Crystal & Space group & Case & Theory & Result & measured \\
\hline
monoclinic SnSi$_3$O$_8$ & C2/m & biaxially strained by -1% in the (010) plane & rigid-ion Morse (force field) & energy relative to the unstrained cell 2.747 meV/atom; mean in-plane stress, positive in tension -4.878 GPa & - \\
tetragonal Si$_3$C$_2$Ge & I$\bar{4}$m2 & - & PET-MAD-S 1.6 (machine-learned potential) & volume 13.1 Å³ per atom & - \\
beta-silicon carbide & - & at a pressure of 2.5 GPa & PW91 & volume 10.4 Å³ per atom & SiC (F-43m) at ambient pressure: volume = 10.35 Å³/atom (diffraction) \\
Cu3Au-type Ag$_3$Au & - & - & DFT-LDA & density of states within about 0.2 eV of the Fermi level 0.262 states/eV per atom & - \\